[PET-OMAD-S (machine-learned potential)] BeCu₂Br₄ (space group No. 121): ΔHf = -0.67 eV atom⁻¹
[r2SCAN] BaIn₂H₂ (space group No. 164): ΔHf = -0.49 eV atom⁻¹
[AM05] CuInS₂ (space group No. 156) (remark: doubtful: it includes the strain energy of another functional's geometry): ΔHf = -0.37 eV atom⁻¹; vs observed: CuInS2 (I-42d): formation enthalpy = -221.7 kJ/mol, or -0.5744 eV/atom
[r²SCAN+D3(BJ)-ATM] ZrAgAl (space group No. 107): ΔHf = -0.29 eV atom⁻¹
[optB88-vdW] CaMgGe₃ (space group No. 31) (remark: doubtful: it includes the strain energy of another functional's geometry): ΔHf = -0.26 eV atom⁻¹
[HSE06] NaAsSe₂ (space group No. 166): ΔHf = -0.52 eV atom⁻¹
[r²SCAN-L] SnPtS₃Te (space group No. 156) (remark: doubtful: it includes the strain energy of another functional's geometry): ΔHf = -0.28 eV atom⁻¹
[r2SCAN] BaAuAgGe₂ (space group No. 119): ΔHf = -0.45 eV atom⁻¹
[PBEsol] NaMgBN₂ (space group No. 119): ΔHf = -0.71 eV atom⁻¹
[HSE06+D3(BJ)] WNbS₂Se₂ (space group No. 156): ΔHf = -0.95 eV atom⁻¹
[PBEsol] LiLa₂RuO₆ (space group No. 12) (remark: not the ground state): ΔHf = -2.50 eV atom⁻¹
[SCAN+rVV10] InAl₃Sb₂As₂ (space group No. 8): ΔHf = -0.28 eV atom⁻¹
[PET-OMat-S (machine-learned potential)] Cu2HgGeS3Te (space group Cm): ΔHf = -0.23 eV atom⁻¹
[PET-OMat-S (machine-learned potential)] CoSn (space group No. 11): ΔHf = 0.05 eV atom⁻¹; vs observed: CoSn (P6/mmm): formation enthalpy = -0.156 eV/atom (298 K)
[r²SCAN-L] Ta₃Pd₂ (space group No. 139): ΔHf = -0.27 eV atom⁻¹
[HSE06] Ti2PtRe (space group P4/mmm) (remark: doubtful: it includes the strain energy of another functional's geometry): ΔHf = -0.84 eV atom⁻¹